DFT results

Q: What does r²SCAN+D3(BJ) give for Y2N (R-3m)?
A: The atomic volume is 20.8 Å^3/atom.

Q: What does HSE06 give for BeAg₂TiSe₄ (I-4)?
A: The atomic volume is 23.4 Å^3/atom.

Q: What does HSEsol give for BaSr₂S₃ (Immm) (remark: without LO-TO splitting)?
A: The top zone-centre optical mode is 226 cm-1.

Q: What does r²SCAN0 give for chalcopyrite CuGaSe₂ (at a pressure of 4 GPa)?
A: The theoretical minimum direct band gap is 2.491 eV.
When CuGaSe2 (chalcopyrite, I-42d) at ambient pressure is measured, the band gap is 1.63 eV (298 K, one of two listed values).

Q: What does HSE06 give for Ca2BiNbO6 (C2/m)?
A: The atomic volume is 13.9 Å^3/atom.

Task: estimate the SCAN0 result for SrGa4O7 (C2/c) (+1.5% uniaxial strain along [010], other dimensions held).
Answer: theoretical minimum direct band gap 5.260 eV

Q: What does HISS give for pyrite-type MgO₂?
A: The theoretical Eg is 7.99 eV.
As measured, MgO2 (Pa-3) has an optical gap of 4.41 eV (nanostructure, UV-Vis absorption).

Q: What does PET-OMAD-S (machine-learned potential) give for Sr2Cd4AlInSi2 (C2)?
A: The lowest optical phonon frequency at Γ (imaginary shown as negative) is 50.07 cm-1.

Task: estimate the BEEF-vdW result for Sc2Te (I4/mmm) (+1.5% biaxial strain in the (001) plane).
Answer: theoretical Eg 0.00 eV

Q: What does r2SCAN give for PbZn₃S₄ (P-43m) (in the unit cell of HgZn₃S₄)?
A: The theoretical Eg is 1.04 eV.

Task: estimate the PET-OMAD-S (machine-learned potential) result for RbYS₂ (R-3m) (at a pressure of 0.5 GPa).
Answer: lattice thermal conductivity at 300 K, averaged over x, y and z 4.441 W m-1 K-1, basal-plane (⊥ c) lattice thermal conductivity at T = 300 K 5.026 W m-1 K-1, lattice contribution to the c-axis thermal conductivity at 300 K 3.271 W m-1 K-1 and mean κ_lat of the monoisotopic crystal at T = 300 K 4.483 W m-1 K-1

Q: What does r2SCAN give for Mg₃AlN₃ (P4/mmm)?
A: The lowest optical phonon frequency at Γ (imaginary shown as negative) is 144.4 cm-1.

Task: estimate the SOGGA result for Y₂CuAg (Amm2).
Answer: atomic volume 22.2 Å^3/atom

Task: estimate the PBEsol result for YScAlN₃ (P3m1) (uniaxial strain ε = +1% along [0001]).
Answer: mean lateral strain ε_lat -0.187 %

Q: What does PET-OMAD-S (machine-learned potential) give for CaMg₂La (Fm-3m)?
A: The isotropic aggregate VP is 4.146 km/s, the S-wave velocity of the polycrystalline material is 2.380 km/s and the ΘD (elastic) is 253.0 K.

Q: What does PBEsol+DMFT give for VPt (P4/mmm) (+3% equibiaxial strain in (100))?
A: The maximum PM-phase persistent d-shell moment is 0.442 μ_B, the largest instantaneous d-shell magnetic moment is 1.984 μ_B and the QP mass enhancement is 1.459.

Task: estimate the PBEsol result for SnSi₅C₆ (P3m1) (-2.4% equibiaxial strain in (0001)) (remark: without LO-TO splitting).
Answer: top zone-centre optical mode 948 cm-1

Q: What does HISS give for Au₄SnSiBi₄ (Pm)?
A: The theoretical Eg is 0.00 eV.

Q: What does GFN1-xTB (tight binding) give for Si (Ia-3) (-0.5% biaxial strain in the (111) plane)?
A: The E_strain is 0.412 meV atom⁻¹ and the mean in-plane stress (negative in compression) is -0.677 GPa.

Q: What does PET-OMAD-S+D3(BJ) (machine-learned potential) give for CdZn2Se2Te (Cmc21)?
A: The Voigt–Reuss–Hill shear modulus is 21.26 GPa, the aggregate Young's modulus Y (VRH) is 56.92 GPa, the ν_VRH is 0.339, the isotropic aggregate VP is 3.860 km/s, the S-wave velocity of the polycrystalline material is 1.906 km/s and the ΘD (elastic) is 217.8 K.

Task: estimate the bond-order (force field) result for CdZn₂Te₃ (Cc) (+0.75% equibiaxial strain in (001)).
Answer: E_strain 0.947 meV atom⁻¹ and mean in-plane stress (negative in compression) 0.677 GPa

Task: estimate the PBEsol result for SrAg₅ (F-43m).
Answer: EPC constant λ 0.293 and electronic mean free path at T = 300 K 11.49 nm

Task: estimate the HSE06 result for SrLa₂Te₂F₄ (I4/mmm) (in the unit cell of SrLa₂Se₂F₄).
Answer: theoretical Eg 1.02 eV

Task: estimate the PBEsol result for Ta₄AlW₅ (P4/mmm) (ε_biax = +1% in the (001) plane, all other strains zero) (remark: without LO-TO splitting).
Answer: top zone-centre optical mode 336 cm-1